Computed values

We ran MS2 on Sc2Tl2SSe3 (space group P3m1, no. 156) and found that its calculated direct gap Eg,dir is 1.641 eV. When ZnHgSe2 (space group P3m1, no. 156) is calculated with DFT (PBEsol), the minimum optical phonon frequency ω_min at the Γ point (imaginary modes negative) is 19.10 cm⁻¹. When VAuGa2 (space group P4/mmm, no. 123) is calculated with hybrid DFT (HSE06), the calculated Eg is 0.0 eV. Experiment gives unstrained TaNO (P21/c) a volume of 10.66 Å³/atom (diffraction). When β-TaNO (biaxially strained by -0.8% in the (010) plane) is calculated with PET-OMAD-S+D3(BJ) (machine-learned potential), the mean atomic volume is 10 A^3/atom. We ran DFT (PBEsol) on HfTi2V6Mn3 (space group Immm, no. 71) and found that its minimum optical phonon frequency ω_min at the Γ point (imaginary modes negative) is 129.5 cm⁻¹. When K2PbO3 (space group Cmc21) is calculated with PET-OMat-S (machine-learned potential), the isotropic average of the lattice thermal conductivity tensor at 300 K is 1.561 W/m·K and the Tr(κL)/3 at 300 K with zero isotopic mass variance is 1.564 W/m·K. When Fe5Si (space group Cmmm, no. 65) is calculated with DFT (r2SCAN), the mean atomic volume is 12 A^3/atom. We ran hybrid DFT (HSE06) on Fe3Cu (space group I4/mmm, no. 139) and found that its mean atomic volume is 13 A^3/atom. We ran PBEsol+DMFT on V2Ni3Pd (space group Pmm2) and found that its largest screened d-shell local moment in the paramagnetic phase is 0.307 μB, its largest instantaneous d-shell magnetic moment is 1.950 μB and its quasi-particle mass in units of the bare band mass is 1.430. We ran r2SCAN+SOC on In2GaPSb2 (space group P3m1, no. 156) and found that its calculated Eg is 0.0 eV. We ran DFT (PBEsol) on ZnLaScCd (space group F-43m, no. 216) (remark: without LO-TO splitting) and found that its highest phonon wavenumber at q = 0 (without LO–TO splitting) is 157 cm⁻¹. We ran DFT (r2SCAN) on Al2BP2As (space group I-4m2, no. 119) (under uniaxial strain of -1% in the [100] direction) and found that its mean atomic volume is 18 A^3/atom. When Tl3VO4 (space group Imm2, no. 44) (under uniaxial strain of -1.5% in the [100] direction) is calculated with MACE-MPA-0 (machine-learned potential), the strain energy per atom is 0.615 meV/atom and the applied uniaxial stress (σ > 0 for tension) is -0.590 GPa. We ran DFT (PBEsol) on Ru2PtAg (space group Pmmm) and found that its heat of formation is 0.4 eV atom⁻¹. We ran DFT (r2SCAN) on Ru5Ni (space group P-6m2, no. 187) (at 20 GPa) and found that its DOS within ~0.2 eV of EF is 0.850 states/eV per atom. We ran SCAN+rVV10 on Cd2Hg2ZnS5 (space group I-4m2, no. 119) (remark: doubtful: it includes the strain energy of another functional's geometry) and found that its heat of formation is -0.6 eV atom⁻¹. When HgAl2 (space group Fm-3m, no. 225) (cell parameters taken from AuAl2) is calculated with DFT (r2SCAN) (remark: without LO-TO splitting), the highest phonon wavenumber at q = 0 (without LO–TO splitting) is 286 cm⁻¹. In the lab, LaAg3Al2 (P6/mmm) shows a volume of 20.21 Å³/atom (diffraction). We ran hybrid DFT (HSE06) on LaAg3Al2 (space group P6/mmm, no. 191) and found that its mean atomic volume is 21 A^3/atom. When TiAg5 (space group P4/mmm, no. 123) is calculated with hybrid DFT (HSE06) (remark: doubtful: a missing or small moment may come from starting with too little spin, or none), the heat of formation is 0.1 eV atom⁻¹. When InGaAl2Sb3As (space group Cm, no. 8) is calculated with DFT (r2SCAN), the heat of formation is -0.3 eV atom⁻¹. We ran MACE-MPA-0 (machine-learned potential) on HfZrAg (space group P4/nmm, no. 129) (remark: without LO-TO splitting) and found that its highest phonon wavenumber at q = 0 (without LO–TO splitting) is 149 cm⁻¹. We ran HSE06+BSE on YNbO4 (space group Cmmm, no. 65) and found that its Eb (lowest direct exciton) is 0.868 eV and its refractive index at 589 nm including excitonic effects is 2.250. When CaNi4O8 (space group R-3m) (+1.5% biaxial strain in the (0001) plane, other dimensions held) is calculated with hybrid DFT (HSE06), the maximum site-projected spin moment is 1.705 μB. Measurements on GeO2 (P42/mnm) find a volume of 9.26 Å³/atom (diffraction). When GeO2 (space group I41/amd, no. 141) is calculated with MACE-MPA-0 (machine-learned potential), the mean atomic volume is 11 A^3/atom. We ran r2SCAN+D3(BJ) on Y2H2SeS3 (space group Pm) and found that its harmonic mean of the directional hole effective masses is 0.687 mₑ, its Γ-point frequency of the computational cell's topmost phonon branch is 2644 cm⁻¹ and its excess enthalpy over a mechanical mixture of Pmn21 YHSe2 and Pmn21 YHS2 is 3.827 meV/atom. When BaNaAuF6 (space group C2, no. 5) is calculated with DFT (r2SCAN), the calculated direct gap Eg,dir is 2.311 eV. We ran DFT (PBEsol) on Ba3SSe2 (space group C2/c) and found that its minimum optical phonon frequency ω_min at the Γ point (imaginary modes negative) is 65.06 cm⁻¹, its average ε∞ is 5.334, its isotropic average of the lattice thermal conductivity tensor at 300 K is 3.905 W/m·K, its Tr(κL)/3 at 300 K with zero isotopic mass variance is 3.935 W/m·K and its direction-averaged n(0) is 2.310. When TiNiGe (space group F-43m) (on the lattice of TiNiSn) is calculated with DFT (PBEsol), the net magnetization is 0.0 μB per atom. When SrAuSb (space group P-6m2, no. 187) is calculated with hybrid DFT (HSE06), the minimum optical phonon frequency ω_min at the Γ point (imaginary modes negative) is 35.25 cm⁻¹. When Cs2RbAlF6 (space group Fm-3m, no. 225) is calculated with hybrid DFT (HSE06), the calculated Eg is 8.9 eV. We ran DFT (PBEsol) on CaZnOSe (space group P63mc, no. 186) and found that its Debye temperature from elastic constants is 332.5 K. When CuZnGa (space group P-62m, no. 189) is calculated with hybrid DFT (HSE06) (remark: doubtful: it includes the strain energy of another functional's geometry), the heat of formation is 0.0 eV atom⁻¹.